DFT results

formula & symmetry & case & experiment & functional & remark & result \\
\hline
Sc2MnRh3 & Cmmm & (010) surface, 13.1 Å film & - & DFT-PBEsol & - & mean nearest-neighbour distance 2.629 Å; geometric slab thickness excluding atomic radii 11.00 Å; minimum nearest-neighbour distance 2.532 Å \\
AuBi6Pt & C2/m, #12 & neutral platinum vacancy (VPt), 32-atom cell & - & HSE12 & - & density of states N(E) averaged over approximately EF ± 0.4 eV 0.386 states/eV per atom \\
B6CrTa2 & P6/mmm, #191 & substitutional carbon impurity at the boron site (CB) (site 1 of 2), 1 in 24 & - & BEEF-vdW & doubtful: it includes the strain energy of another functional's geometry & substitutional energy 2.85 eV \\
Mg6SSe2Te3 & P31m, #157 & - & - & PET-MAD-S 1.6 (machine-learned potential) & - & isotropic aggregate VS 2.104 km/s; Debye temperature derived from elastic moduli 228.5 K \\
La2S3 (lanthanum sesquisulfide) & R-3c, #167 & - & La2S3 (Pnma): volume = 25.78 Å³/atom (diffraction) & B3LYP & - & mean atomic volume 30.8 Å3/atom \\
Nb4AuSiC2 & P-6m2 & P substituting for C, 1 in 8 & - & DFT-PBEsol & - & density of states N(E) averaged over approximately EF ± 0.4 eV 0.514 states/eV per atom \\
AuInNi2(100) & I-4m2, #119 & 3.8 Å film & - & DFT-r2SCAN & - & workfunction 4.37 eV \\
La4Se5Y(001) & I4/m, #87 & 6.0 Å film & - & r2SCAN+SOC & doubtful: it includes the strain energy of another functional's geometry & surface energy γ 0.49 J/m² \\
CrGaSe3 & P2_1/m, #11 & 2D slab, 2 layers & - & DFT-HSE06 & - & maximum local spin moment 3.144 μ_B \\
GdTaO4 & P2/c & Mo substituting for Ta, 12.5% Mo & - & DFT-r2SCAN & - & calculated max. energy gap near EF 2.429 eV; calculated HOMO-LUMO gap 0.928 eV \\
O12Ru2Y5 & C2/m, #12 & substitutional rhodium impurity at the ruthenium site (RhRu), 1 in 4 & - & mBEEF & - & calculated max. energy gap near EF 0.406 eV; calculated HOMO-LUMO gap 0.406 eV \\
Ag2Fr2HfSe4 & C2, #5 & substitutional platinum impurity at the silver site (PtAg) (site 1 of 2), 1 in 8 & - & DFT-HSE06 & doubtful & calculated max. energy gap near EF 1.286 eV \\
HfMoZnZr & F-43m, #216 & - & - & PBEsol+DMFT & - & maximum long-time d-shell magnetic moment in the paramagnetic phase 0.090 μ_B; maximum equal-time d-shell moment 1.665 μ_B; quasiparticle mass enhancement 1/Z 1.036 \\
TlCdFBr2 & P21/m & sheet, 2 layers & - & DFT (LDA) & - & E_vac − E_CBM 3.29 eV \\
LaTeO4F & C2/m & - & - & r2SCAN+D3(BJ)-ATM & doubtful & harmonic mean of the directional hole effective masses 5.436 m₀ \\
MnNi4Ge & C2/m & (100) surface, 15.0 Å film & - & DFT-r2SCAN & - & net magnetic moment μ 0.85 μB/atom \\